Calculated properties

HSE06 run on matlockite-type PbFBr, using the BaFBr cell parameters finished: computed Eg^dir = 3.358 eV
GW (G0W0@PBE) run on antifluorite Mg2Si finished: computed Eg^dir = 2.377 eV; vs measured: smallest direct gap 2.17 eV (roughly, at 77 K, by reflectivity)
PBEsol+D3(BJ) run on ordered Ga0.75Al0.25P (I-42m, no. 121) finished: computed Eg^dir = 1.520 eV
GW (G0W0@PBE) run on B1 BaSe, under 4 GPa pressure finished: computed Eg^dir = 3.041 eV; vs measured: BaSe (NaCl structure, Fm-3m) at ambient pressure: smallest direct gap 3.66 eV (2 K, at X)